InTa3O9 (#11) by HSE06 → ΔH_f -2.65 eV/atom
orthorhombic PtGe by r²SCAN, from the elastic constants → longitudinal elastic wave velocity of the polycrystalline aggregate 4.25 km/s, v_t (polycrystal) 2.15 km/s, Debye temperature θ_D calculated from elastic constants 282 K; vs experimental value: Debye temperature 274 K (orthorhombic MnP-type, ceramic, calorimetric, low-temperature specific heat fit below 6 K)
WRh7 (#65) by r2SCAN → magnetic moment 0.00 μB per atom
Sr7Ti6Ir2MoO24 (#1) by r2SCAN → modulus of elasticity in shear 85 GPa, elastic modulus (E) 216 GPa
Rb2Au17 (#166), (10-11) face by the study of adsorption in HSE06 (starting from r²SCAN's structures) (remark: on one of two sides that nearly tie) → energy of hydrogen adsorption with the Heyd–Scuseria–Ernzerhof (HSE06) functional -0.194 eV, ΔE_ads(CO) at the HSE06 level -0.47 eV, HSE06 adsorption energy of H relative to that of CO 0.28 eV
BaSiO3 (#15) by HSE06 → calculated minimum direct energy gap 6.30 eV
In2Ti5N3 (#166), anion: N by r2SCAN → hydrolysis energy (forming NH3) -1.58 eV per H₂O
CaPtZn (#63) by r2SCAN → modulus of elasticity in shear 36 GPa, elastic modulus (E) 96 GPa